crystal, method, V/N [A^3/atom], experimental value
orthorhombic perovskite CaTiO3, MACE-MPA-0 (machine-learned potential), 11, "volume = 11.17 Å³/atom (298 K, diffraction)"